DFT results

indium gallium nitride In2GaN3 in Cm by MACE-MPA-0 (machine-learned potential) => volume 14.5 Å³ per atom
ordered Hf0.5Ti0.5I4 in P2 by DFT (PBE) => hole mass (harmonic mean over directions) 0.616 m_e
Al5InP2As4 in Pmm2 by DFT (PBEsol) => longest distance from In to its first shell of neighbours 2.588 Å
GeSi2N4 in Pm, +3% biaxial strain in the (001) plane by GFN1-xTB (tight binding) => volume 12.2 Å³ per atom
zircon-type BNbO4 by DFT (PBE) => lattice constant a 6.291 Å, lattice constant c 5.505 Å, density 5.113 g/cm³, mean distance to the nearest neighbour 1.576 Å, shortest distance from B to its first shell of neighbours 1.478 Å, longest distance from B to its first shell of neighbours 1.478 Å [experiment: a = 6.214, c = 5.476 Å (diffraction), density = 5.27 g/cm³ (zircon type, X-ray density)]
manganese selenide MnSe in P63/mmc, constrained to the MnTe lattice by DFT (PBEsol) => density of states at the Fermi level 0.751 states/eV per atom, mean Fermi velocity 3.172 10⁵ m/s, spin polarisation near the Fermi level 29.13 %, largest spin moment on one atom 4.235 μB
RuNbN2 in P4/mmm, at 12 GPa by DFT (PBE) => volume 10.0 Å³ per atom
indium phosphide InP by WC => calculated band gap 0.31 eV [experiment: band gap = 1.42 eV (Varshni fit to 0 K)]
CoCuIn intermetallic in P3m1, +0.5% (0001) biaxial strain by DFT (PBE) => density of states within about 0.2 eV of the Fermi level 0.747 states/eV per atom
TaVMoO8 in Cm, at 2.5 GPa by DFT (PBEsol) => hole mass (harmonic mean over directions) 2.204 m_e
potassium zinc bismuth arsenide K4ZnBiAs in R3m by DFT (LDA) => mean electron effective mass 0.20 electron masses
ordered Ga1.5Al1.5NP2 in Cm, -0.8% (010) biaxial strain by DFT (LDA) => lattice constant a 13.23 Å, lattice constant b 3.625 Å, lattice constant c 8.549 Å, density 3.729 g/cm³, mean distance to the nearest neighbour 2.086 Å, shortest distance from P to its first shell of neighbours 2.241 Å
S in P3121 by DFT (r2SCAN) => calculated band gap 2.34 eV [experiment: S (Fddd): band gap = 2.5 eV]
zirconium niobium nitride ZrNbN2 in I41/amd, +1% (001) biaxial strain by optB88-vdW (remark: doubtful: it includes the strain energy of another functional's geometry) => energy relative to the unstrained cell -10.21 meV/atom
ordered W0.5Mo0.5S2 in P-3m1 by rev-vdW-DF2 => volume 17.9 Å³ per atom
ordered Ge0.5Sn0.5SSe, sheet, ε_biax = +2.4% in plane by DFT (PBEsol) => hole mass (harmonic mean over directions) 0.373 m_e, energy relative to the unstrained cell 11.67 meV/atom, mean in-plane stress, positive in tension 2.054 N/m
cadmium chloride CdCl2 in R-3m, +1.5% (0001) biaxial strain by PET-OMat-S+D3(BJ) (machine-learned potential) => energy relative to the unstrained cell 2.240 meV/atom, mean in-plane stress, positive in tension 0.922 GPa
ordered CuGa0.5In0.5Se2 in I-4 by DFT (r2SCAN) (remark: doubtful: it includes the strain energy of another functional's geometry) => formation energy -0.56 eV per atom
ordered Hf0.5Ti0.5O2 in P2/c, -1% [001] uniaxial strain by MACE-MPA-0 (machine-learned potential) => volume 11.2 Å³ per atom
tetrataenite (FeNi), +0.5% [100] uniaxial strain by DFT (PBE) => volume 11.3 Å³ per atom [experiment: unstrained FeNi (P4/mmm): volume = 11.49 Å³/atom (diffraction)]
AlWCo6 in P-6m2 by PET-OMat-S (machine-learned potential) => elastic constant C44 76.96 GPa
vanadium tin sulfide VSnS4 in P3m1, -1.5% (0001) biaxial strain by PBE+D3(BJ) => largest spin moment on one atom 1.057 μB, energy relative to the unstrained cell 5.038 meV/atom, mean in-plane stress, positive in tension -2.639 GPa
LiAlHf2O6 in Pmm2 by DFT (PBE) (remark: doubtful) => hole mass (harmonic mean over directions) 1.966 m_e
silver tin nitride AgSnN in P63mc by SCAN (remark: doubtful: it includes the strain energy of another functional's geometry) => formation energy 0.40 eV per atom
Y2PICl2 in Pmmm by DFT (PBE) => density of states within about 0.2 eV of the Fermi level 0.231 states/eV per atom
monoclinic CoSb2, +3% (001) biaxial strain by DFT (PBE) => calculated band gap 0.00 eV [experiment: unstrained CoSb2 (P21/c): band gap = 0.17 eV (thermal gap)]
Heusler AlRu2Nb, under 4.5 GPa pressure by DFT (PBE) => volume 14.6 Å³ per atom [experiment: AlRu2Nb (Fm-3m) at ambient pressure: volume = 14.43 Å³/atom (diffraction)]
Cs2AgYCl6 in Fm-3m by DFT (PBE) => mean electron effective mass 0.40 electron masses
platinum palladium sulfide PtPdS4, sheet, ε_biax = +3% in plane by rev-vdW-DF2 => mean electron effective mass 0.41 electron masses
gallium aluminum phosphide GaAl2P3 in I-4m2, -1% (100) biaxial strain by GW (G0W0 from PBEsol) => calculated smallest direct gap 2.493 eV
ordered HfSSe0.5Te0.5 in Cm, sheared by +1.5% between the [010] and [100] axes by r²SCAN+D3(BJ) (remark: doubtful: the cells may differ in a second way, such as a distortion that only some of them made, so their differences needn't come from the stated change) => mean distance to the nearest neighbour 2.603 Å, shortest distance from Te to its first shell of neighbours 2.808 Å, longest distance from Te to its first shell of neighbours 2.900 Å
zirconium nitride ZrN in P63/mmc by DFT (PBEsol) (remark: without LO-TO splitting) => highest zone-center phonon frequency 459 cm⁻¹